compound, space group, system, theory, remark, result, experiment
silver indium telluride, I-42d, [110] axis strained uniaxially by +2.25%, DFT-PBEsol, -, E_strained − E_unstrained 2.056 meV atom⁻¹; σ_uniaxial (tensile > 0) 0.891 GPa, -
K2ZnSiS4, I-4, -, r2SCAN+D3(BJ)-ATM, -, "calculated direct gap Eg,dir 3.871 eV", -
Ga4AlAs5, R3m, -, DFT-r2SCAN, -, theoretical density 4.961 g/cm3; mean NN distance 2.453 Å; lattice constant a 4.010 Å; c lattice constant 49.08 Å; mean As-site bond distance (CN = 4) 2.455 Å, -
InAlS3, R3m, (0001)-plane biaxial strain: +1.5%, PET-OMat-S+D3(BJ) (machine-learned potential), -, volume 21.9 Å^3/atom, -
Pb2GeSiO8, C2/m, -, DFT-HSE06, -, formation energy from the elements -1.32 eV per atom, -
OsRu3Se8, R-3, -, PET-OMAD-S (machine-learned potential), -, Voigt–Reuss–Hill shear modulus 99.30 GPa; E_VRH 243.4 GPa; highest phonon frequency at q = 0 for the cell used in the calculation 269.2 cm-1; RuSe2–OsSe2 mixing energy (Pa-3 endmembers as reference) -0.668 meV atom⁻¹; Poisson's ratio (Hill) 0.226; longitudinal wave velocity of the polycrystalline aggregate 5.576 km s⁻¹, -
tantalum phosphide, I4_1md, [001] axis strained uniaxially by -2.4%, DFT-r2SCAN, -, lattice constant a 3.343 Å; c lattice constant 11.13 Å; theoretical density 11.31 g/cm3; mean NN distance 2.509 Å; shortest center-to-vertex distance in the P coordination polyhedron 2.509 Å; longest P bond length in the first coordination shell 2.534 Å, "unstrained TaP (I41md): density = 11.1 g/cm³ (given as specific gravity); unstrained TaP (body-centred tetragonal, non-centrosymmetric, I41md): a = 3.32, c = 11.34 Å (single crystal, 300 K, x-ray diffraction)"
rhombohedral tin telluride, -, -, MS0, -, volume 31.5 Å^3/atom, SnTe (Fm-3m): volume = 31.55 Å³/atom (diffraction)
Mg2CoPtSb2, P-4m2, -, r2SCAN+rVV10, doubtful: it includes the strain energy of another functional's geometry, MgCoSb–MgPtSb mixing energy (F-43m endmembers as reference) -8.898 meV atom⁻¹, -
HfGe, Fm-3m, -, DFT (LDA), -, volume 18.6 Å^3/atom, -
Na4OBrI, I4mm, -, MACE-MPA-0 (machine-learned potential), -, volume 24.2 Å^3/atom, -
Cs2RbKF4, P2/m, -, PET-MAD-S 1.6+D3(BJ) (machine-learned potential), -, volume 23.3 Å^3/atom, -
zinc germanate, Imma, in the unit cell of Zn2SiO4, DFT-PBEsol, without LO-TO splitting, highest-frequency Γ mode without LO–TO splitting 803 cm-1, unstrained Zn2GeO4 (R-3): highest zone-centre phonon = 802 cm⁻¹ (micro-Raman)
chalcopyrite zinc germanium nitride, -, (001)-plane biaxial strain: -1%, DFT-r2SCAN, -, (001) out-of-plane strain 1.098 %, -
LaAgZnAl2, Imm2, -, PET-MAD-S 1.6 (machine-learned potential), without LO-TO splitting, highest-frequency Γ mode without LO–TO splitting 306 cm-1, -
TiIr4Pt, F-43m, -, DFT-r2SCAN, -, density of states within about 0.2 eV of the Fermi energy 1.230 states/eV per atom, -
HfGa5, Cmmm, in the unit cell of HfAl5, DFT-HSE06, -, density of states within about 0.2 eV of the Fermi energy 0.359 states/eV per atom, -
In2AlGaB2N6, P1, -, DFT-r2SCAN, -, calculated energy gap 1.94 eV, -
Cd3Mg3Se5Te, P3m1, -, DFT-HSE06, -, "calculated direct gap Eg,dir 1.798 eV", -
Ga2Al2P3Sb, P3m1, -, DFT-HSE06, -, lowest optical-branch frequency at the BZ center (negative for an imaginary mode) 49.67 cm-1, -
cadmium diarsenide, I4_122, [110] axis strained uniaxially by -2.4%, PET-OMat-S (machine-learned potential), -, "lattice thermal conductivity at 300 K, averaged over x, y and z 2.041 W/m-K; phonon thermal conductivity perpendicular to the c-axis at 300 K 1.517 W/m-K; lattice thermal conductivity in the c direction at 300 K 3.089 W/m-K; orientation-averaged phonon thermal conductivity at 300 K for isotopically pure material 2.051 W/m-K", -
Ba2MgSeO6, Fm-3m, in the unit cell of Ba2MgTeO6, DFT-r2SCAN, -, mean NN distance 2.094 Å; mean Se-site bond distance (CN = 6) 1.854 Å, -
Cd3Hg2Te5, Imm2, -, DFT-PBEsol, without LO-TO splitting, highest-frequency Γ mode without LO–TO splitting 150 cm-1, -
ScAlPAs, R3m, -, DFT-HSE06, -, formation energy from the elements -0.87 eV per atom, -
SrLaAgSe3, Cmcm, -, DFT-r2SCAN, -, electron band mass 0.93 m_0, -
La2YAlN, P4/mmm, -, v2-sregTM, -, density of states within about 0.4 eV of the Fermi energy 0.522 states/eV per atom, -
chalcopyrite ZnGeAs2, I-42d, +1.2% biaxial strain in the (110) plane, DFT-PBEsol, -, lowest optical-branch frequency at the BZ center (negative for an imaginary mode) 68.46 cm-1, -
SrCuGe, P6_3/mmc, -, r2SCAN+D3(BJ)-ATM, -, density of states within about 0.2 eV of the Fermi energy 0.741 states/eV per atom, -
HfZrTiS6, Cm, -2.4% uniaxial strain along [010], rVV10, -, E_strained − E_unstrained 5.317 meV atom⁻¹; σ_uniaxial (tensile > 0) -3.305 GPa, -
Cd3SnS3Te, R3m, on the lattice of Cd3ZnS3Te, LC-ωPBE, -, "calculated direct gap Eg,dir 5.875 eV", -
Ga3AlAsBi3, Pmm2, -, DFT-PBEsol, -, volume 29.2 Å^3/atom, -
TiMn2O6, P-31m, -, DD-RSH-CAM, not the ground state, magnetic moment per atom 0.67 Bohr magnetons per atom, -